Computed values

Task: estimate the r²SCAN result for cubic AcP (Fm-3m, no. 225).
Answer: net magnetic moment 0.00 μB per atom

Task: estimate the r2SCAN+rVV10 result for orthorhombic MgZnSi2P4 (P2221, no. 17).
Answer: density 2.83 g/cm³, energy above competing phases 18 meV/atom and cohesive energy 3.85 eV/atom

Task: estimate the r²SCAN result for the tetragonal TaNb2B2(001) surface (P4/mbm, no. 127).
Answer: surface energy 3.64 J/m²

Task: estimate the r2SCAN, quasi-harmonic to first order result for Tm2BeB3C2 (Pmc21).
Answer: mean linear thermal expansion at 300 K by r2SCAN 6.6 10⁻⁶/K, mean linear thermal expansion from 300 to 1000 K by r2SCAN 8.4 10⁻⁶/K, mean Grüneisen parameter at 300 K by r2SCAN 1.30 and thermal pressure coefficient at 300 K by r2SCAN 3.26 MPa/K

Q: What does r²SCAN give for tetragonal PdPtS2 (P42/m, no. 84) (temperature: 300)?
A: The lattice thermal conductivity in its best direction at 300 K by the Boltzmann equation in r2SCAN is 24.42 W/(m K), the mean lattice thermal conductivity with one isotope of each element at 300 K by the Boltzmann equation in r2SCAN is 25.84 W/(m K), the share of the heat-carrying phonons' scattering that is by four-phonon collisions at 300 K by the Boltzmann equation in r2SCAN is 12.6 %, the free path beyond which half of the heat is carried at 300 K by the Boltzmann equation in r2SCAN is 163.6 nm, the lattice thermal conductivity along a at 300 K by the Boltzmann equation in r2SCAN is 23.35 W/(m K) and the lattice thermal conductivity along b at 300 K by the Boltzmann equation in r2SCAN is 23.35 W/(m K).

Task: estimate the r2SCAN+rVV10 result for the (0001) surface of BPH2 (P3m1).
Answer: surface energy 0.18 J/m²

Task: estimate the r²SCAN result for the trigonal Li2Ti4O9(10-14) surface (P-3c1, no. 165).
Answer: ionization potential 7.50 eV

Task: estimate the r²SCAN result for trigonal TaNbN2 (P3m1, no. 156).
Answer: density 11.66 g/cm³, energy above competing phases 24 meV/atom, cohesive energy 7.32 eV/atom and states at Fermi level 0.10 per eV per atom

Q: What does HSE give for orthorhombic Cs2AgNbTe4 (Fddd, no. 70)?
A: The calculated band gap is 1.94 eV.

Task: estimate the phonons at Γ and the response to a field (r2SCAN) result for orthorhombic PdBr2 (Pnnm, no. 58) (temperature: 600, bands: hse06, carriers: electrons, doping: 19).
Answer: static permittivity, as AMSET was given it 6.0 and polar phonon's effective energy 8 meV

Q: What does r2SCAN, at 300 K with vibrations give for theta-Al2O3 (C2/m, no. 12)?
A: The volume at 300 K with vibrations by r2SCAN is 9.46 Å³ per atom.
As measured, Al2O3 (C2/m) has a volume of 9.37 Å³/atom (diffraction).

Q: What does r²SCAN give for TiMo3N4 (Amm2)?
A: The net magnetic moment is 0.00 μB per atom.

Task: estimate the r2SCAN+U result for α-MnSO4.
Answer: calculated band gap 4.85 eV

Task: estimate the r²SCAN result for the rhombohedral Ru3RhSb9Te3(12-32) surface (R3, no. 146) (remark: may be polar).
Answer: surface energy 0.95 J/m²

Task: estimate the Boltzmann equation in the hybrid HSE06 result for tetragonal Sr2CuO2F2 (I4/mmm, no. 139).
Answer: share of the lattice thermal conductivity that is tunnelling between modes in HSE06 at 300 K 5.00 % and mean width of the phonons, as a share of their frequency, in HSE06 at 300 K 2.5 %

Q: What does r²SCAN give for TiPdPb (F-43m)?
A: The shear modulus is 41 GPa and the Young's modulus is 110 GPa.

Task: estimate the r²SCAN result for the monoclinic BaSc3Te6(001) surface (C2/m, no. 12).
Answer: surface energy 0.35 J/m²

Q: What does r2SCAN+U give for TaV2O6 (P42/mnm)?
A: The density is 6.58 g/cm³ and the energy above competing phases is 8 meV/atom.

Q: What does r²SCAN give for orthorhombic Sc2ThO4 (Cmcm, no. 63)?
A: The density is 7.25 g/cm³, the cohesive energy is 7.04 eV/atom and the states at Fermi level is 0.464 per eV per atom.

Q: What does r²SCAN give for the (101) surface of ScAg3 (I4/mmm)?
A: The surface energy is 1.32 J/m².

Task: estimate the r²SCAN result for the monoclinic Ba3Tb4O9(401) surface (P21, no. 4).
Answer: surface energy 0.93 J/m²

Task: estimate the Ziman's formula (on r2SCAN's electron-phonon coupling, with PBEsol's spin-orbit correction) result for TaMo3 (Fm-3m) (spin-orbit: if heavy).
Answer: rise of the phonon-limited resistivity with temperature at 300 K in r2SCAN, with any correction for spin-orbit coupling 0.382 % per K

Task: estimate the r2SCAN+rVV10 result for rhombohedral Na2SnGeBr6 (R3, no. 146).
Answer: static dielectric constant 10.6

Task: estimate the GGA-PBEsol result for rhombohedral CuAl3Se (R-3m, no. 166).
Answer: density 3.91 g/cm³, energy above competing phases 108 meV/atom and states at Fermi level 0.24 per eV per atom

Task: estimate the OFR2 result for Cr3PdN (Pm-3m).
Answer: volume 11.6 Å³ per atom

Task: estimate the r²SCAN result for spinel Sn3N4 (Fd-3m, no. 227).
Answer: bulk modulus 187 GPa
In experiments on Sn3N4 (Fd-3m), the bulk modulus is 149 GPa (γ, spinel, equation of state).

Task: estimate the r2SCAN, harmonic result for orthorhombic MgAl2SiN4 (Pmn21, no. 31).
Answer: lowest optical phonon at Γ (negative if imaginary) by r2SCAN 230 cm⁻¹, highest phonon at Γ without the LO shift by r2SCAN 889 cm⁻¹, lowest frequency by r2SCAN among the waves that double the primitive cell (negative if imaginary) 161 cm⁻¹, most imaginary phonon (negative, or 0 if there is none) by r2SCAN 0 cm⁻¹, top of the phonon spectrum by r2SCAN 983 cm⁻¹ and mean phonon frequency by r2SCAN 532 cm⁻¹

Task: estimate the r²SCAN result for tetragonal ZnB2O4 (I-4, no. 82).
Answer: mean linear thermal expansion at 300 K in the full quasi-harmonic approximation by r2SCAN 4.0 10⁻⁶/K, share of the positive part of the expansion at 300 K that modes with a negative Grüneisen parameter cancel, by r2SCAN 2 % and ratio of the lattice thermal conductivity to the linear expansion at 300 K in r2SCAN 7.17 MW/m

Task: estimate the r2SCAN+U result for trigonal Ta2V4O9 (P3c1, no. 158).
Answer: volume 11.1 Å³ per atom

Q: What does r²SCAN give for the tetragonal BaSr7Ga4Nb4O24(110) surface (P-4, no. 81)?
A: The surface energy is 1.27 J/m².

Q: What does r²SCAN give for orthorhombic TiV2Ni6 (Immm, no. 71)?
A: The volume is 11.5 Å³ per atom.

Task: estimate the r²SCAN result for Li12Mg5Al12 (I-43m).
Answer: volume 17.7 Å³ per atom